First-principles data

- MoRuSi [F-43m]: DFT-PBEsol elastic tensor component C<sub>44</sub> 100.0 GPa, polycrystalline Poisson's ratio ν (Hill average) 0.343, longitudinal wave velocity of the polycrystalline aggregate 6.551 km s⁻¹, polycrystalline shear wave velocity 3.204 km s⁻¹, θ<sub>D</sub> from the mean sound velocity 426.3 K
- δ-TiCu: PW91 volume per atom 14.2 A^3/atom [expt.: volume = 14.08 Å³/atom (diffraction)]
- ordered Mg<sub>0.5</sub>Zn<sub>0.5</sub>O [P4/mmm], (001)-plane biaxial strain: -1.2%: DFT-PBEsol bulk modulus B<sub>0</sub> 184 GPa
- rock salt barium sulfide [Fm-3m], (110)-plane biaxial strain: -2.4%: vdW-DF-cx volume per atom 31.4 A^3/atom [expt.: unstrained BaS (Fm-3m): volume = 32.58 Å³/atom (diffraction)]
- NaCl-type strontium selenide, (001)-plane biaxial strain: -2.4%: DFT-PBEsol lowest Γ-point phonon frequency excluding acoustic modes (imaginary reported as negative) 124.8 cm^-1, average κ<sub>L</sub> at 300 K 18.88 W/mK, 300 K lattice thermal conductivity (LTC) transverse to the c axis 21.46 W/mK, κ<sub>ph</sub> ∥ c at 300 K 13.72 W/mK, lattice thermal conductivity (κ<sub>xx</sub> + κ<sub>yy</sub> + κ<sub>zz</sub>)/3 at 300 K with one isotope per element 20.11 W/mK
- MoCu2Al [F-43m]: DFT-PBE net spin moment 0.33 μB/atom
- hexagonal close-packed lithium, uniaxially strained by +3% along [0001], zero transverse strain: MEAM (force field) energy difference ΔE with respect to the unstrained lattice 1.519 meV per atom, σ<sub>uniaxial</sub> (tensile > 0) 0.753 GPa
- Ta<sub>2</sub>VMoC<sub>2</sub> [P3m1]: revPBE D(E) averaged from about 0.2 eV below to about 0.2 eV above E<sub>F</sub> 0.432 states/eV per atom
- LaSi<sub>2</sub>Ge<sub>2</sub> [P-3m1]: MACE-MPA-0 (machine-learned potential) volume per atom 21.8 A^3/atom
- rock salt barium selenide [Fm-3m], uniaxial [111] strain of -1%: DFT-PBEsol (remark: without LO-TO splitting) highest optical phonon frequency at Γ 109 cm^-1 [expt.: unstrained BaSe (Fm-3m): highest zone-centre phonon = 100 cm⁻¹ (infrared reflection TO mode)]
- Ca3NSb [Pm-3m], +0.8% uniaxial strain along [001]: RPBE volume per atom 24.0 A^3/atom [expt.: unstrained Ca3NSb (Pm-3m): volume = 22.87 Å³/atom (diffraction)]
- B1 lithium fluoride, (111)-plane biaxial strain: -0.5%: SCAN (remark: doubtful) directional harmonic mean hole mass ⟨1/m<sub>h</sub>*⟩⁻¹ 2.336 m_0